How well do first-principles methods describe 6R-CaSi2 (R-3m)?

### Highest zone-center phonon (calculated without LO-TO splitting)
| source | value | notes |
|---|---|---|
| lab | 415 cm⁻¹ | layered Zintl phase, powder, Raman spectroscopy |
| r²SCAN | 449 cm⁻¹ | calculated |

### Lattice constant c
| source | value | notes |
|---|---|---|
| lab | 30.6 Å | C12 |
| lab | 30.4 Å | C12 |
| lab | 30.53 Å | C12 |
| lab | 30.47 Å | hR6 |
| GGA-PBEsol | 29.84 Å | calculated |
| GGA-PBE | 30.35 Å | calculated |
| r²SCAN | 30.38 Å | calculated |

### Lattice constant a
| source | value | notes |
|---|---|---|
| lab | 3.856 Å | 6R polytype, hexagonal setting, powder X-ray diffraction with LaB6 standard |
| lab | 3.88 Å | C12 |
| lab | 3.855 Å | C12 |
| GGA-PBE | 3.878 Å | calculated |
| r²SCAN | 3.869 Å | calculated |
| GGA-PBEsol | 3.853 Å | calculated |